DFT results

| Compound | Symmetry | System | Functional | Remark | Result | observed |
|---|---|---|---|---|---|---|
| TlSe-type GaInSe2 | - | Ga(Se)×, 32-atom cell, from the pure elements | GGA-PBEsol | - | E_form 2.34 eV | - |
| TiNi6Si3Ge | Amm2, orthorhombic | - | LAK | - | N(E) within ~0.4 eV of E_F 0.517 states/eV per atom | - |
| strontium titanate | P21/m, monoclinic | (100) surface, 16.1 Å film | GGA-PBEsol | - | surface energy 0.96 J/m^2 | - |
| PtSe | P42/m, tetragonal | V(Pt)× (site 2 of 3), 32-atom cell | r²SCAN | - | average nearest-neighbor outward relaxation at the defect site 0.001 angstrom; maximum host-atom displacement Δr_max 0.065 angstrom | - |
| Ta2Ni3 | P4/nmm | (100) surface, 4.7 Å film | HSEsol | - | computed band gap E_g 0.00 eV | - |
| In3Ir | Pnma, orthorhombic | - | r²SCAN | - | E_form -0.27 eV/atom | - |
| GeC | P3m1 | Sb substituting for Ge (site 5 of 5), 20% Sb | DFT-LDA | - | net magnetic moment of the simulation cell (spin only) 0.992 Bohr magnetons; largest atomic spin magnetic moment 0.429 Bohr magnetons | - |
| Mo2W2S5Te3 | P3m1, trigonal | Ta(W) (next to 6 S), 1 in 6 | r2SCAN+rVV10 | - | lattice parameter a 3.318 angstrom; cell length c 25.94 angstrom; ⟨d_NN⟩ (dopant site, 6-fold coordination) 2.470 angstrom; change in average atomic volume 0.298 % | - |
| InGa3AlP5 | Cm | (010) surface, 5.9 Å film | GGA-PBEsol | - | electron affinity 5.00 eV | - |
| Ga3Ba2Si | P-6m2, hexagonal | (11-20) surface, 4.3 Å film | GGA-PBEsol | - | N(E) within ~0.2 eV of E_F 0.799 states/eV per atom | - |
| CoIrAcO6 | P312, trigonal | - | TM | doubtful: the average over energy may be far from the value at the Fermi level itself, and can even change the other way | N(E) within ~0.4 eV of E_F 0.505 states/eV per atom | - |
| BZrN2Cl | I-4m2, tetragonal | - | r²SCAN | - | conduction-band effective mass 1.29 m_e | - |
| RhGaSe3 | P21/m | - | TASK | - | computed band gap E_g 1.12 eV | - |
| Pd2AsTe | P-6m2, hexagonal | (11-20) surface, 6.0 Å film | HSEsol | - | vacuum work function 5.01 eV | - |
| CuPtCe2Mg4 | Amm2, orthorhombic | - | PET-OMat-S (machine-learned potential) | - | elastic-constant Debye temperature T_D 259.9 K | - |
| CoNi2Sn4 | C2/m | (001) surface, 10.0 Å film | HSEsol+SOC | - | computed band gap E_g 0.00 eV | - |
| ZnAuSrSi2 | I-4m2, tetragonal | V(Au)×, 25-atom cell, from the pure elements | GGA-PBEsol | - | E_form 1.65 eV | - |
| CrPS3Te | - | two-dimensional (2D) nanosheet | GGA-PBEsol | - | largest atomic spin magnetic moment 2.677 Bohr magnetons | - |
| FeK2GeTe4 | I-42m, tetragonal | - | sX-LDA | doubtful: the run may have ended in a false, metastable or unconverged electronic or spin state | largest atomic spin magnetic moment 4.101 Bohr magnetons | - |
| L12 Co3V | - | Hf(V), 25% Hf | WC+SOC | - | N(E) within ~0.4 eV of E_F 1.132 states/eV per atom | - |
| Ga5In3P2Sb6 | Pmm2, orthorhombic | Ga(Sb)× (site 3 of 6), 32-atom cell, from the pure elements | DFT-LDA | doubtful: it includes the strain energy of another functional's geometry | E_form 1.01 eV | - |
| chalcopyrite cadmium silicon phosphide | - | Zn(Cd), 25% Zn | DFT-LDA | - | computed widest band gap in the vicinity of the Fermi level 1.227 eV; computed E_LUMO − E_HOMO 1.227 eV | undoped CdSiP2 (chalcopyrite, I-42d): band gap = 2.2 eV (0 K) |
| InPt2U2 | P42/mnm, tetragonal | (100) surface, 3.7 Å film | GGA-PBEsol | - | computed band gap E_g 0.00 eV | bulk InPt2U2 (P42/mnm): band gap = 0 eV (metallic, no gap) |
| Na2CsH2F | Immm, orthorhombic | (010) surface, 9.2 Å film | HSE | - | slab thickness between the outermost nuclei 7.196 angstrom; separation of the closest pair of atoms 2.168 angstrom | - |
| MgBePb2As4 | I-4 | - | HSE | - | harmonic average of the effective mass of holes over crystal directions 0.095 m_e | - |
| Fe2Ti3ZrAs3 | Amm2, orthorhombic | - | GGA-PBEsol | - | E_form -0.81 eV/atom | - |
| SnAu2Ba2 | Immm, orthorhombic | (100) surface, 4.8 Å film | DFT-LDA | - | surface energy 0.88 J/m^2 | - |
| Pd2Sc2Ge3 | Cmcm, orthorhombic | (010) surface, 8.8 Å film | HSEsol | - | computed band gap E_g 0.00 eV | - |
| TiVC | R3m | - | OFR2 | doubtful: it includes the strain energy of another functional's geometry | E_form -0.61 eV/atom | - |
| Ga6AlBN4As4 | P1 | - | GGA-PBEsol | doubtful: it relaxed to a cell whose proportions differ from the given one's by over 8% | enthalpy of mixing ΔH_mix from the Cm end members Ga3BN2As2 and Ga3AlN2As2 5.661 meV/atom | - |
| Cd3MgTe4 | Cm, monoclinic | (010) surface, 11.5 Å film | SOGGA | - | ionization potential (IP) 5.41 eV | - |
| CuRhTi6 | I4/mmm, tetragonal | (100) surface, 10.6 Å film | BEEF-vdW | doubtful: it includes the strain energy of another functional's geometry | surface energy 1.93 J/m^2 | - |